Calculated properties

tetragonal MgCuCd₂Se₄ in I4̄2m was studied in DFT-PBEsol, where its elastic Debye temperature θ_D equals 168.8 K.
trigonal Sr₃SSe₂ in P3̄m1 was studied in HISS, where its elastic Debye temperature θ_D equals 292.8 K.
tetragonal ZrIn₂Zn in I4/mmm was studied in DFT-HSE06, where its elastic Debye temperature θ_D equals 323.9 K.
Within DFT-PBEsol, Li2NbPO6 in R-3 is found to have an elastic Debye temperature θ_D of 890.5 K.
Within DFT (LDA), orthorhombic Y₂S₂Se in Immm is found to have an elastic Debye temperature θ_D of 289.9 K.
Within DFT-r2SCAN, rhombohedral MgCd₂WO₆ in R3 is found to have an elastic Debye temperature θ_D of 446.3 K.
K2InH5 in P4/mmm was studied in vdW-DF3-opt1, where its elastic Debye temperature θ_D equals 275.1 K.
tetragonal TiPd₂Sn in P4/mmm was studied in DFT-PBEsol, where its elastic Debye temperature θ_D equals 260.0 K. Experiment gives TiPd2Sn (I4/mmm) a Debye temperature of 237 K (polycrystal, calorimetric, low-temperature specific heat).